Simulation summary

AlGaSe3 (C2/m), in the GaAlS3 lattice
functional: DFT-r2SCAN
computed energy band gap: 1.2 eV

In2GeSiO7 (Cm)
functional: DFT-PBE
remark: doubtful
harmonic average of the effective mass of holes over crystal directions: 1.731 m_e

W5S6Se4 (Cm)
functional: PET-OMat-S+D3(BJ) (machine-learned potential)
Voigt–Reuss–Hill shear modulus: 37.84 GPa
Young's modulus (Voigt–Reuss–Hill average): 93.05 GPa
VRH Poisson's ratio: 0.230

CdZnSeTe (P3m1), (11-20)-plane biaxial strain: -1%
functional: PET-OMAD-S (machine-learned potential)
energy difference ΔE with respect to the unstrained lattice: 1.343 meV per atom
average in-plane stress (tensile positive): -0.769 GPa

Ni3Co3FeMn (P-4m2)
functional: MACE-MPA-0 (machine-learned potential)
V/N: 11 A^3/atom

ZrHfO3S (Pmm2)
functional: DFT-PBE
remark: doubtful: it relaxed to a cell whose proportions differ from the given one's by over 8%
V/N: 17 A^3/atom

TiSr2O4 (I4/mmm), in the Sr2HfO4 lattice
functional: DFT-PBEsol
computed energy band gap: 1.7 eV
experiment: unstrained TiSr2O4 (I4/mmm): band gap = 3.52 eV (powder, 295 K, diffuse reflectance)

Sn4Na9 (Cmcm), (001)-plane biaxial strain: +1%
functional: DFT-r2SCAN
density of states within about 0.4 eV of the Fermi energy: 0.282 states/eV per atom
energy difference ΔE with respect to the unstrained lattice: 1.007 meV per atom
average in-plane stress (tensile positive): 0.567 GPa